DFT results

SevenNet-0 (machine-learned potential) predicts that InGa2AlSb2As2 (space group No. 8) has a Debye temperature from elastic wave velocities of 210.0 K.
PET-OMAD-S (machine-learned potential) gives CuAl (space group Pmma) a Debye temperature from elastic wave velocities of 371.1 K.
r2SCAN predicts that ScCuOS (space group No. 129) (remark: doubtful: the pseudopotential, basis or grid may have caused an error) has a lowest Γ-point phonon frequency excluding acoustic modes (imaginary reported as negative) of -38.27 cm⁻¹.
r2SCAN gives SiC (space group No. 156) (+3% strain along [11-20], no Poisson relaxation) (remark: without LO-TO splitting) a top zone-centre optical mode of 926 cm⁻¹. In experiments on unstrained SiC (3-layer polytype, F-43m), the highest zone-centre phonon is 795 cm⁻¹ (Raman).
PBEsol gives Nb2W5 (space group No. 166) (remark: without LO-TO splitting) a top zone-centre optical mode of 244 cm⁻¹.
PBEsol predicts that NaLiCa2AsP (space group No. 25) ((1,1) superlattice) (remark: doubtful) has a CBM effective mass of 0.55 m₀.
optPBE-vdW predicts that CdZnSSe (space group No. 25) (under biaxial strain of -1.2% in the (001) plane) has a strain energy of 1.492 meV atom⁻¹ and an average in-plane normal stress (+ tensile, − compressive) of -0.690 GPa.
r2SCAN gives CuGe2As3 (space group Cc) a crystal density of 5.462 g/cm³, an average nearest-neighbor distance of 2.373 Å, a unit cell dimension a of 6.846 Å, a lattice parameter b of 11.89 Å, a c of 6.861 Å and a lattice parameter β (conventional cell) of 109.2 °.
HSE06 predicts that Hg4SiGe3 (space group No. 160) has a calculated electronic band gap of 0.00 eV.
r2SCAN predicts that AlIn2GaS2Se4 (space group P1) has a static relative permittivity of 10.1.
r2SCAN-L predicts that TiAuAl (space group I4mm) has an atomic volume of 16.3 Å³ per atom.
PET-OMat-S (machine-learned potential) gives InAl5N6 (space group No. 156) an atomic volume of 11.5 Å³ per atom.
PBEsol gives Sc5Ga3N8 (space group No. 166) (lattice parameters set to Sc5Al3N8 values) a calculated electronic band gap of 0.77 eV.
r2SCAN gives TlBr2I (space group C2/m) a calculated electronic band gap of 1.80 eV.
optPBE-vdW predicts that Ca2PbTe3 (space group No. 71) has a calculated electronic band gap of 1.75 eV.
PET-OMAD-S (machine-learned potential) predicts that SnPb3Te4 (space group No. 221) has a formation energy from the elements of -0.35 eV atom⁻¹.
WC predicts that NiAg3 (space group No. 123) has an atomic volume of 15.0 Å³ per atom.
PET-OMat-S (machine-learned potential) predicts that Y3SbTe2 (space group No. 164) has an atomic volume of 29.6 Å³ per atom.
vdW-DF-C09 predicts that NaO3 (space group No. 4) (under uniaxial strain of -1% in the [001] direction) has a calculated electronic band gap of 0.00 eV.
PBEsol predicts that Ti2Ta2N3 (space group I4/mmm) has an electron-phonon resistivity at 300 K of 34.3 micro-ohm cm.
HSE06 gives Ti2CO (space group No. 164) (lattice parameters set to Ti2CN values) a calculated electronic band gap of 0.00 eV.
PBEsol+DMFT gives Ni2CuAl3 (space group No. 164) (lattice parameters set to Pd2CuAl3 values) a long-time d-shell moment in the paramagnet (maximum over sites) of 0.034 Bohr magnetons, a largest instantaneous d-shell magnetic moment of 0.941 Bohr magnetons and a mass enhancement m*/m of 1.136.
r2SCAN predicts that MgZnPt2O6 (space group No. 146) has a hole effective mass mh* harmonically averaged over directions of 1.887 m₀, a maximum phonon frequency at Γ (simulation cell) of 642.6 cm⁻¹ and a formation energy referenced to the R3c phases of MgPtO3 and ZnPtO3 of 2.055 meV atom⁻¹.
TPSSh gives CdHg4S4Se (space group No. 160) a calculated electronic band gap of 0.32 eV.